Q: What does DFT-r2SCAN give for L10 FePd (P4/mmm)?
A: The density is 9.84 g/cm³, the energy above competing phases is 3 meV/atom, the cohesive energy is 4.50 eV/atom and the states at Fermi level is 0.61 per eV per atom.

Q: What does r2SCAN+rVV10 give for TlAgTeCl6 (No. 149)?
A: The formation energy is -0.8 eV/atom.

Q: What does DFT-r2SCAN give for ScPt4Cd (No. 216)?
A: The density is 14.93 g/cm³, the energy above competing phases is 142 meV/atom, the cohesive energy is 5.37 eV/atom and the states at Fermi level is 0.35 per eV per atom.

Q: What does r2SCAN+rVV10 give for Sr3Os2Tc2O12 (No. 115)?
A: The formation energy is -2.1 eV/atom.

Q: What does r2SCAN fit to orders give for CoCl2·2H2O (No. 71) (transition: Néel)?
A: The Curie-Weiss temperature by the fit to orders is -390 K, the magnon bandwidth by the fit to orders is 64 meV and the magnon speed by the fit to orders is 34.7 km/s.

Task: estimate the DFT-r2SCAN result for RbPbLu4Te4 (No. 194).
Answer: bulk modulus 44 GPa

Task: estimate the DFT-HSE06 result for MgCdO2 (No. 123).
Answer: calculated band gap 1.9 eV

Q: What does r2SCAN+U, with Eu²⁺ and U = 5 eV give for Eu2CoH6Cl (No. 166)?
A: The position of the lowest empty 4f level by r2SCAN+U is 10.8 eV and the position of the highest filled 4f level by r2SCAN+U is 0.6 eV.

Task: estimate the DFT-r2SCAN result for V2FeBe3 (P63/mmc).
Answer: formation energy -0.1 eV/atom

Q: What does DFT-PBE give for Mn3AlC (Pm-3m)?
A: The density is 6.17 g/cm³, the energy above competing phases is -27 meV/atom, the cohesive energy is 4.78 eV/atom and the states at Fermi level is 0.69 per eV per atom.

Q: What does r2SCAN+rVV10 give for CsZr2Cl9 (R3m)?
A: The formation energy is -2.2 eV/atom.

Q: What does HSEsol give for cadmium germanium nitride (No. 122)?
A: The calculated band gap is 2.1 eV.

In experiments on KAgSe (PbFCl type, P4/nmm), the density is 4.84 g/cm³ (X-ray density, X-ray diffraction).
Q: What does DFT-PBE give for KAgSe (No. 63)?
A: The density is 3.14 g/cm³ and the cohesive energy is 2.71 eV/atom.

Q: What does DFT-r2SCAN give for Pb6Cu2Sn2Se9 (No. 166)?
A: The net magnetic moment is 0.0 μB/atom.

Task: estimate the DD-r2SCANH with spin-orbit coupling result for RbLiGe2S5 (No. 17).
Answer: calculated band gap 3.8 eV

Task: estimate the r2SCAN with spin-orbit coupling result for LiAg2IrF6 (R-3).
Answer: valley splitting of the valence edge in r2SCAN 0.000 meV

Measurements on FeCO3 (siderite, R-3c) find a density of 3.96 g/cm³ (specific gravity).
Task: estimate the r2SCAN+U result for iron carbonate (No. 15).
Answer: density 3.93 g/cm³ and energy above competing phases -100 meV/atom

Task: estimate the DFT-PBE result for Nb3Mn (No. 223).
Answer: formation energy 0.0 eV/atom

Task: estimate the DFT-r2SCAN result for SrPuO4 (C2/m) (remark: the magnetic order is undecided).
Answer: largest atomic moment 1.99 μB, magnetisation 0.29 T and lead of parallel spins over the best other order 0.0 meV per magnetic atom

Q: What does r2SCAN+U+rVV10 give for FrRaCrF5 (No. 139)?
A: The density is 6.01 g/cm³ and the energy above competing phases is 96 meV/atom.

In experiments on Li3BN2 (P42/mnm), the volume is 9.45 Å³/atom (diffraction).
Q: What does DFT-PBE give for α-lithium boron nitride?
A: The volume is 9 Å³/atom.

Task: estimate the DFT-r2SCAN result for SrSnF6 (No. 148).
Answer: shear modulus 7 GPa and Young's modulus 12 GPa

Q: What does DFT-HSE06 give for BP3N6 (No. 4)?
A: The calculated least direct gap is 4.48 eV.

Q: What does DFT-r2SCAN give for LaPt2Al2 (No. 139)?
A: The net magnetic moment is 0.0 μB/atom.

In the lab, LiVO2 (R-3m) shows a density of 4.4 g/cm³.
Q: What does r2SCAN+U give for O3-LiVO2?
A: The density is 4.17 g/cm³.

Task: estimate the DFT-PBE result for BaYCuS3 (No. 63).
Answer: volume 23 Å³/atom

Q: What does DFT-r2SCAN give for silver orthovanadate (No. 2) (NSP calculation)?
A: The density is 6.40 g/cm³ and the cohesive energy is 4.31 eV/atom.

Q: What does DFT-PBE give for GdScSi2 (Pmn21)?
A: The shear modulus is 66 GPa and the Young's modulus is 160 GPa.

Q: What does DFT-r2SCAN give for Pd2Ta4O13 (No. 2) (remark: the magnetic order is undecided)?
A: The net magnetic moment is 0.0 μB/atom.

Task: estimate the DFT-r2SCAN result for Ba3Fe8Ge2As6 (No. 38).
Answer: density 5.65 g/cm³, energy above competing phases 99 meV/atom and cohesive energy 4.05 eV/atom

Task: estimate the DFT-PBEsol result for copper sulfate (No. 2).
Answer: width of the frontier d band 0.93 eV, strongest hopping in the frontier d bands 0.075 eV, dimensions in which the strong hoppings join the ions 2 and spread of the frontier d orbitals' levels 0.00 eV

Q: What does DFT-r2SCAN give for BaCaMn4As4 (No. 123)?
A: The net magnetic moment is 0.0 μB/atom.